L10 FePd (No. 123), moments aligned in the same direction
functional: LDA (VWN)
net spin moment: 1.60 μB/atom
observed: FePd (alloy, Fm-3m): saturation moment per atom 1.685 μB (magnetic induction)

Pb3HgTe4 (P4/mmm)
functional: r2SCAN
volume: 33.4 A^3/atom

RaMgAsH (No. 156)
functional: PBEsol
lowest zone-center optical phonon frequency (negative if imaginary): 89.04 cm^-1

Na2VS2F (No. 12), shear strain of +1.12% between the [010] and [100] directions
functional: PBEsol+DMFT
largest screened d-shell local moment in the paramagnetic phase: 1.696 μ_B
largest instantaneous d-shell magnetic moment: 2.295 μ_B
quasiparticle mass renormalization: 3.180

CeGaO3 (No. 167)
functional: PBEsol+SOC
net spin moment: 0.19 μB/atom

K2YAsO4 (No. 10)
functional: r2SCAN
E_form: -2.09 eV per atom

BaNiO2 (No. 152)
functional: r2SCAN
net spin moment: 0.50 μB/atom

Mg3WN4 (No. 12), ε_biax = -0.5% in the (001) plane
functional: HSE06
effective mass of electrons: 1.17 m0

BiNbO4 (No. 13)
functional: r2SCAN
effective mass of electrons: 1.25 m0

NbMoCr3C2 (No. 8), uniaxial ε_[001] = +2%, ε⊥ = 0
functional: r2SCAN
mean NN distance: 2.132 Å
shortest center-to-vertex distance in the Cr coordination polyhedron: 2.034 Å
maximum distance from Cr to its first-shell neighbors: 2.355 Å

Cu2HgGeSeS2Te (No. 8)
functional: PET-OMAD-S (machine-learned potential)
remark: without LO-TO splitting
highest-frequency Γ mode without LO–TO splitting: 316 cm^-1

C8H6BrN3O2 (No. 2)
functional: rVV10
volume: 10.6 A^3/atom
observed: volume 11.27 Å³/atom (298 K, diffraction)

BaPb3 (R-3m), +1.6% biaxial strain in the (0001) plane
functional: PBEsol
electronic DOS in a window of about ±0.4 eV centered on the Fermi energy: 0.501 states/eV per atom
strain-induced change in total energy: 3.214 meV atom⁻¹
average in-plane stress (σxx + σyy)/2 (tensile > 0): 0.998 GPa

AgIn3P2Te2 (No. 115)
functional: N12
volume: 28.9 A^3/atom

BaAlBr6 (No. 225), P = 1.5 GPa
functional: r2SCAN
volume: 42.3 A^3/atom

ordered Ta0.625Nb0.375 (No. 123), under biaxial strain of +1.5% in the (001) plane, other dimensions fixed
functional: WC
electronic DOS in a window of about ±0.2 eV centered on the Fermi energy: 1.529 states/eV per atom

TaN (No. 194), P = 1.5 GPa
functional: PBEsol
electronic DOS in a window of about ±0.2 eV centered on the Fermi energy: 0.259 states/eV per atom
Fermi-surface average of vF: 4.867 10⁵ m/s

NaSeO4 (P-1)
functional: PBEsol+D3
effective mass of electrons: 0.99 m0

Sc2Cr2CSi2 (C2/m), +2% uniaxial strain along [001]
functional: SevenNet-l3i5 (machine-learned potential)
remark: doubtful: it relaxed to a cell whose proportions differ from the given one's by over 8%
volume: 14.1 A^3/atom

WPt5 (No. 189)
functional: EAM (force field)
bulk modulus K: 229 GPa

inverse Heusler Fe2CoSi
functional: PBEsol
electronic DOS in a window of about ±0.2 eV centered on the Fermi energy: 0.416 states/eV per atom
Fermi-surface average of vF: 4.038 10⁵ m/s
spin polarization near the Fermi level: 44.77 %
maximum site-projected spin moment: 2.579 μ_B
magneto-crystalline anisotropy energy per atom (positive values indicate an easy axis): 0.000 meV atom⁻¹
magnetocrystalline anisotropy energy density (positive for an easy axis): 0.000 MJ/m³

Ag3Cu2NiIn2 (No. 160)
functional: SevenNet-l3i5 (machine-learned potential)
volume: 16.6 A^3/atom

Pt2Pd3Cu (No. 123), +1.6% [100] uniaxial strain
functional: EAM (force field)
volume: 14.3 A^3/atom

4H-Ag (P63/mmc)
functional: r2SCAN
length of lattice vector a: 2.891 Å
ρ_calc: 10.34 g/cm³
observed: a = 2.886, c = 10 Å (diffraction); Ag (Fm-3m): density 10.5 g/cm³ (pure)